Calculations on orthorhombic Sn4Cd3ZnBa4 in Imm2 with r2SCAN+SOC yield a calculated VBM–CBM gap of 0.0 eV. With HSE, we obtain for trigonal Nb2TaSi3C6 in P3m1 an electronic DOS in a window of about ±0.4 eV centered on the Fermi energy of 0.239 states/eV per atom. With LDA, we obtain for L21 Fe2MnSi (+1.2% shear strain between [110] and [001]) a total magnetic moment per atom of 0.8 Bohr magnetons per atom. When unstrained Fe2MnSi (Fm-3m) is measured, the saturation moment per atom is 0.55 μB (polycrystal, 3 K, vibrating sample magnetometry). With PET-OMat-S (machine-learned potential), we obtain for hexagonal YRbS2 in P6_3/mmc (+1.5% biaxial strain in the (10-10) plane) (remark: without LO-TO splitting) a highest Γ-point phonon frequency of 297 1/cm. Calculations on TaNbCN in Pmm2 with r2SCAN-L yield an E_form of -0.8 eV per atom. Calculations on trigonal MoVSSe3 in P3m1 with optB88-vdW yield a calculated VBM–CBM gap of 0.0 eV. With HSE, we obtain for full-Heusler SnFe2Ti an average volume per atom of 13 Å^3/atom. In experiments on it, the volume is 14.01 Å³/atom (diffraction). With r²SCAN, we obtain for cubic GaCuPtIr in F-43m an average volume per atom of 14 Å^3/atom. With r²SCAN, we obtain for Ta3MoAsP3 in Amm2 a dimensionless electron–phonon coupling λel-ph of 0.238 and a mean free path le of conduction electrons at room temperature of 8.807 nm. Calculations on tetragonal ordered Ta1.75Nb0.25Mo in I4/mmm with HSE03 yield an average volume per atom of 17 Å^3/atom. With HSE, we obtain for tetragonal cadmium orthogermanate in I-42m (remark: without LO-TO splitting) a highest Γ-point phonon frequency of 765 1/cm. With r2SCAN+rVV10, we obtain for rhombohedral PbGeSi3 in R3m an electronic DOS in a window of about ±0.2 eV centered on the Fermi energy of 0.120 states/eV per atom. With OFR2, we obtain for Cr2PtAu5 in I4/mmm an E_form of 0.0 eV per atom. Calculations on monoclinic Al2Ga3InN6 in Cm with r²SCAN yield a frequency of the lowest Γ-point optical mode (negative values denote imaginary frequencies) of 99.84 1/cm. With HSE12s+SOC, we obtain for tetragonal ZnAu5Sr in I-4m2 an average volume per atom of 20 Å^3/atom. With PET-OMAD-S (machine-learned potential), we obtain for rhombohedral Ga2Al2As3Bi in R3m a frequency of the lowest Γ-point optical mode (negative values denote imaginary frequencies) of 34.51 1/cm, a directionally averaged lattice thermal conductivity κL at room temperature of 7.958 W/(m K), a lattice contribution to the thermal conductivity normal to the c axis at room temperature of 10.62 W/(m K), a phonon thermal conductivity along the c-axis at room temperature of 2.634 W/(m K) and an orientation-averaged phonon thermal conductivity at room temperature for isotopically pure material of 7.995 W/(m K).